First-principles data

With r²SCAN0, we obtain for Cu$_{2}$ZnSnSe$_{4}$ (space group No. 121) a V/N of 23.0 Å³/atom. When it is measured, the volume is 22.93 Å³/atom (diffraction).

Calculations on Pb$_{5}$Ge$_{3}$O$_{11}$ (space group No. 143) with vdW-DF3-opt2 yield a V/N of 17.2 Å³/atom. In the lab, it shows a volume of 16.95 Å³/atom (298 K, diffraction).